Calculated properties

At the RPBE level, TaWMo2 [P2/m] shows a bulk modulus of 253 GPa.
At the DFT (PBEsol) level, Cd3MgS3Se [R3m] shows a bulk modulus of 58 GPa.
According to DFT (PBEsol), MgCdHg3S5 [Imm2] has a bulk modulus of 60 GPa.
At the SevenNet-0 (machine-learned potential) level, KRhIn [F-43m] shows a bulk modulus of 42 GPa.
According to PET-OMat-S (machine-learned potential), CoCrGe2 [P2_1] has a bulk modulus of 140 GPa.
According to DFT (PBE), InGaAl2O6 [R3] has a bulk modulus of 195 GPa.
At the MACE-MPA-0 (machine-learned potential) level, Li2HfN2 [P-3m1] shows a bulk modulus of 150 GPa.
According to rev-vdW-DF2, PtOTe [P3m1] has a bulk modulus of 110 GPa.
At the PET-OMat-S (machine-learned potential) level, NiTiF6 [Fm-3m] (in the NiZrF6 lattice) shows a bulk modulus of 45 GPa.
At the MACE-MPA-0 (machine-learned potential) level, ordered Ta0.5Nb0.5C [C2/m] shows a bulk modulus of 356 GPa.
According to PET-OMat-S (machine-learned potential), LiMnAs [P4/nmm] has a bulk modulus of 64 GPa.
At the PET-MAD-S 1.6 (machine-learned potential) level, TiNb2TaC4 [P2/m] shows a bulk modulus of 236 GPa.
At the rev-vdW-DF2 level, Ag2PbBiI [P3m1] shows a bulk modulus of 32 GPa.
At the PET-OMAD-S (machine-learned potential) level, NbTi4N5 [R-3m] shows a bulk modulus of 280 GPa.
At the DFT (PBEsol) level, Al4PAs2Sb [Pm] shows a bulk modulus of 69 GPa.
According to DFT (PBEsol), In2BP2As [Imm2] has a bulk modulus of 80 GPa.
According to EAM (force field), Fe5Co2Pd2Ni [Amm2] (remark: doubtful: it relaxed to a cell whose proportions differ from the given one's by over 8%) has a bulk modulus of 171 GPa.
At the DFT (PBE) level, InAlAsSb [Pmm2] shows a bulk modulus of 48 GPa.
According to MACE-MPA-0 (machine-learned potential), KMgHBr2 [Pmmm] has a bulk modulus of 27 GPa.
At the PBE+D3(BJ) level, ordered Hg0.5Zn0.5Te [R3m] shows a bulk modulus of 44 GPa.
At the Stillinger-Weber (force field) level, ordered Hg0.5Zn0.5S [Cm] shows a bulk modulus of 78 GPa.
According to PET-OMAD-S+D3(BJ) (machine-learned potential), AlB5N3P3 [Cm] has a bulk modulus of 113 GPa.
According to DFT (r2SCAN), wurtzite AlSb [P63mc] has a bulk modulus of 56 GPa. In the lab, AlSb (zincblende, F-43m) shows a bulk modulus of 58 GPa.
At the PET-OMat-S (machine-learned potential) level, Al2NP [R3m] shows a bulk modulus of 110 GPa.
According to PET-OMat-S (machine-learned potential), Fe2CoMn [P4/mmm] has a bulk modulus of 196 GPa.
At the MACE-MPA-0 (machine-learned potential) level, SnGeSi2O8 [Pm] shows a bulk modulus of 228 GPa.
At the GFN1-xTB (tight binding) level, In2AlP3 [I-4m2] shows a bulk modulus of 70 GPa.
According to GFN1-xTB (tight binding), indium phosphide [P6_3/mmc] has a bulk modulus of 92 GPa. In the lab, InP (F-43m) shows a bulk modulus of 71 GPa (from measured elastic constants).
According to DFT (PBE), ordered Ta0.5Nb0.5N [Imm2] has a bulk modulus of 326 GPa.
At the DFT (PBE) level, SrGaAl2Si [P-3m1] shows a bulk modulus of 51 GPa.
According to MACE-MPA-0+D3(BJ) (machine-learned potential), GdGaAl2O6 [R3] has a bulk modulus of 185 GPa.
According to DFT (PBEsol), potassium calcium fluoride [Pm-3m] has a bulk modulus of 53 GPa.